Simulation summary

crystal & symmetry & system & expt. & method & remark & volume [Å³/atom] \\
\hline
C1 Cl1 N1 & I4mm, no. 107 & under an applied pressure of 3 GPa & C1 Cl1 N1 (Pmmn) at ambient pressure: volume 21.63 Å³/atom (diffraction) & vdW-DF3-opt1 & - & 17.9 \\
Ni3 Ti5 & Im$\bar{3}$m, no. 229 & - & - & PBEsol & - & 13.7 \\
ordered Co$_{3}$Si$_{0.5}$Ge$_{1.5}$ & Cm, no. 8 & uniaxial [001] strain of -2.4% & - & PBEsol & - & 12.0 \\
AuBiTe & C2/c & - & - & HSE06 & - & 29.5 \\
Mg3Cu4Al & I4/mmm & - & - & PET-OMat-S (machine-learned potential) & - & 14.8 \\
As1 Bi1 O1 S2 & P4/nmm, no. 129 & - & - & BEEF-vdW & - & 20.0 \\
C$_{14}$H$_{12}$N$_{2}$S$_{4}$ & P$\bar{1}$, no. 2 & under an applied pressure of 4 GPa & - & rVV10 & - & 9.6 \\
PdCuSn4 & P4/mmm & +1.5% uniaxial strain along [001] & - & PBEsol & - & 22.1 \\
silicon carbide (SiC) & P3m1, no. 156 & uniaxial [1$\bar{1}$00] strain of -1% & unstrained SiC (24-layer polytype, R3m): volume 10.37 Å³/atom (diffraction) & LDA & - & 10.1 \\
monoclinic benzene (C$_{6}$H$_{6}$) & - & under an applied pressure of 1.5 GPa & C6H6 (P21/c) at ambient pressure: volume 8.31 Å³/atom (120 K, diffraction) & PET-OMAD-S+D3(BJ) (machine-learned potential) & - & 7.9 \\
In2PbFeCl6 & R-3 & - & - & MACE-MPA-0 (machine-learned potential) & - & 29.4 \\
Bi1 Sb1 U1 & P4/nmm, no. 129 & - & - & PBEsol & - & 27.2 \\
CaNb2O6 & P4/mmm & - & CaNb2O6 (Pbcn): volume 12.41 Å³/atom (diffraction) & HSE06 & - & 13.3 \\
Mo2 S2 Se4 Ti1 & P3m1, no. 156 & uniaxial [1$\bar{1}$00] strain of -3% & - & rev-vdW-DF2 & - & 20.1 \\
Rh10SnGe5 & Pm & - & - & PET-OMAD-S (machine-learned potential) & - & 14.1 \\
Au3 Y4 Zn1 & P4/mmm, no. 123 & -2% isotropic strain within the (001) plane & - & PBEsol & - & 21.8 \\
Ag1 Al1 Sc4 Zn2 & C2/m, no. 12 & ordered variant in R$\bar{3}$m & - & PET-MAD-S 1.6 (machine-learned potential) & - & 19.2 \\
carbon dioxide (CO$_{2}$) & Pbcn, no. 60 & under an applied pressure of 1.5 GPa & CO2 (Pa-3) at ambient pressure: volume 14.82 Å³/atom (150 K, diffraction) & HSE06+D3 & - & 13.5 \\
Al3 Ir1 Ta2 & P6$_{3}$/mmc, no. 194 & under an applied pressure of 16 GPa & - & r²SCAN-L & - & 14.3 \\
ordered MoSe$_{0.25}$Te$_{1.75}$ & P3m1, no. 156 & -2.4% isotropic strain within the (0001) plane & - & LDA & - & 22.3 \\
Ga3 Mg2 Mn1 & R$\bar{3}$m, no. 166 & - & - & PBEsol & - & 16.2 \\
Cs2LiVI6 & P-3m1 & +1% uniaxial strain along [0001] & - & PBEsol & - & 37.8 \\
wurtzite-stannite copper zinc germanium selenide & - & - & Cu2ZnGeSe4 (I-42m): volume 21.73 Å³/atom (diffraction) & PET-OMat-S (machine-learned potential) & - & 22.5 \\
Al8 Mo1 & I4/mmm, no. 139 & - & - & SevenNet-0 (machine-learned potential) & doubtful: it relaxed to a cell whose proportions differ from the given one's by over 8% & 15.8 \\